First-principles data

crystal & symmetry & case & measured & theory & remark & result \\
\hline
Hf2GeSiO8 & C2/m & - & - & DFT (PBE) & - & mean distance from the Hf site to its 6 nearest neighbours 2.071 Å \\
orthorhombic FeCoNi$_{2}$ & Pmm2 & uniaxial [001] strain of +0.5% & - & r2SCAN meta-GGA & - & net moment 1.5 μB/atom \\
WC-type niobium nitride & - & +2% biaxial strain in (0001), no Poisson relaxation & - & PET-MAD-S 1.6 (machine-learned potential) & without LO-TO splitting & top optical phonon 495 cm-1 \\
hexagonal In$_{2}$GaAlO$_{6}$ & P$\bar{6}$m2 & under biaxial strain of -4.5% in the (0001) plane & - & DFT (PBE) & - & energy relative to the unstrained cell 51.95 meV/atom; mean in-plane stress, positive in tension -17.11 GPa \\
rhombohedral InAlNSb & R3m & uniaxial [1$\bar{1}$00] strain of -0.75% & - & DFT (PBE) & - & density of states within about 0.2 eV of the Fermi level 0.244 states/eV per atom; uniaxial stress, positive in tension -0.194 GPa \\
trigonal Co$_{2}$NiSi$_{6}$ & P$\bar{3}$m1 & P = 12 GPa & - & r2SCAN meta-GGA & - & change in volume -5.359 % \\
trigonal InGaSb$_{2}$ & P3m1 & applied [11$\bar{2}$0]–[1$\bar{1}$00] shear of +1.5% & - & DFT (PBEsol) & without LO-TO splitting & top optical phonon 203 cm-1 \\
rhombohedral CdHgZn$_{3}$S$_{5}$ & R3m & under biaxial strain of -2.25% in the (11$\bar{2}$0) plane & - & DFT (PBEsol) & - & lattice constant c 47.57 Å; density 5.288 g/cm³; mean distance to the nearest neighbour 2.351 Å; shortest distance from Zn to its first shell of neighbours 2.292 Å; longest distance from Zn to its first shell of neighbours 2.365 Å; strain normal to the (11-20) plane 2.451 % \\
half-Heusler ZrNiSn & F-43m & +1% biaxial strain in the (001) plane & - & DFT-LDA & - & energy relative to the unstrained cell 3.417 meV/atom; mean in-plane stress, positive in tension 2.984 GPa \\
trigonal Cu$_{2}$GaAlO$_{4}$ & P$\bar{3}$m1 & - & - & DFT-LDA & - & theoretical smallest direct gap 2.131 eV \\
monoclinic PbGeI$_{4}$ & C2/m & - & - & WC & - & energy of formation -0.5 eV/atom \\
tetragonal bismuth sodium titanate & P4/mmm & - & - & rSCAN & doubtful: it includes the strain energy of another functional's geometry & energy of formation -2.6 eV/atom \\
orthorhombic Ga$_{3}$PAs$_{2}$ & Pmm2 & - & - & DFT (PBEsol) & - & theoretical band gap 0.8 eV \\
wurtzite aluminum nitride & P6$_{3}$mc & uniaxial [11$\bar{2}$0] strain of -1.6% & - & DFT (PBEsol) & - & mean electron mass 0.30 m_e \\
HfTe2 & - & sheet & - & r2SCAN meta-GGA & - & ionization energy 4.8 eV \\
YSc4N5 & Immm & -0.8% biaxial strain in the (001) plane & - & PET-OMAD-S+D3(BJ) (machine-learned potential) & - & energy relative to the unstrained cell 2.112 meV/atom; mean in-plane stress, positive in tension -3.768 GPa \\
orthorhombic Pt$_{3}$NiSi$_{8}$ & Cmmm & P = 5 GPa & - & PET-OMAD-S (machine-learned potential) & - & volume 15 Å³/atom \\
trigonal ZrNb$_{2}$N$_{3}$ & P$\bar{3}$m1 & - & - & DFT-LDA & - & density of states within about 0.2 eV of the Fermi level 0.441 states/eV per atom \\
trigonal InAl$_{2}$P$_{3}$ & P3m1 & - & - & DFT (PBEsol) & - & hole mass (harmonic mean over directions) 0.350 m_e \\
orthorhombic Mo$_{3}$WS$_{8}$ & Imm2 & - & - & DFT-LDA & doubtful & mean electron mass 0.62 m_e \\
monoclinic Ba$_{2}$Bi$_{2}$O$_{2}$Se$_{3}$ & C2/m & - & Ba2Bi2O2Se3 (P21/c): volume = 26.45 Å³/atom (295 K, diffraction) & PET-MAD-S 1.6 (machine-learned potential) & - & volume 27 Å³/atom \\
orthorhombic Sn$_{2}$SiGeSe$_{8}$ & Imm2 & - & - & DFT (PBE) & - & density of states within about 0.4 eV of the Fermi level 0.441 states/eV per atom \\
orthorhombic GaB$_{3}$N$_{2}$As$_{2}$ & Pmm2 & P = 4 GPa & - & rVV10 & - & lattice constant a 3.171 Å; lattice constant b 6.152 Å; lattice constant c 5.502 Å; density 4.332 g/cm³; mean distance to the nearest neighbour 1.634 Å; shortest distance from As to its first shell of neighbours 1.888 Å \\
orthorhombic K$_{4}$CuCrS$_{4}$ & I222 & - & - & DFT (PBEsol) & - & volume 25 Å³/atom \\
tetragonal Cs$_{2}$ClBr & P4mm & - & - & AM05 & - & mean electron mass 0.34 m_e \\
trigonal CdZn$_{5}$SeTe$_{5}$ & P3m1 & - & - & PET-MAD-S 1.6 (machine-learned potential) & - & volume 29 Å³/atom \\
molybdenum diselenide & - & sheet, uniaxial ΔL/L$_{0}$ = +2% along the in-plane direction orthogonal to a shortest lattice vector & - & SCAN & without LO-TO splitting & top optical phonon 356 cm-1 \\
Li2VCrO4 & C2/m & +3% uniaxial strain along [001] & - & r2SCAN meta-GGA & - & theoretical band gap 0.6 eV \\
orthorhombic MnCoTe$_{2}$ & Pmma & - & - & SevenNet-l3i5 (machine-learned potential) & - & shear modulus (Hill average) 40.69 GPa; Young's modulus (Hill average) 110.5 GPa \\
Sr2RuNbO6 & I4/m & - & - & SevenNet-l3i5 (machine-learned potential) & without LO-TO splitting & top optical phonon 728 cm-1 \\
orthorhombic tridymite (silica) & C222$_{1}$ & uniaxial [100] strain of +1.6% & SiO2 (C2221): a = 5.034, b = 8.755, c = 8.212 Å (diffraction, on the paper's own axes); unstrained SiO2 (α-tridymite, C2221): density = 2.26 g/cm³ (natural mineral) & DFT (PBE) & - & lattice constant a 5.123 Å; lattice constant b 8.904 Å; density 2.075 g/cm³; mean distance to the nearest neighbour 1.620 Å; shortest distance from O to its first shell of neighbours 1.615 Å; longest distance from O to its first shell of neighbours 1.626 Å \\
Ba2HfZrO6 & P4/mmm & - & - & DFT (PBE) & - & density 7.091 g/cm³; mean distance to the nearest neighbour 2.280 Å; lattice constant a 4.216 Å; lattice constant c 8.434 Å; mean distance from the Ba site to its 12 nearest neighbours 2.982 Å \\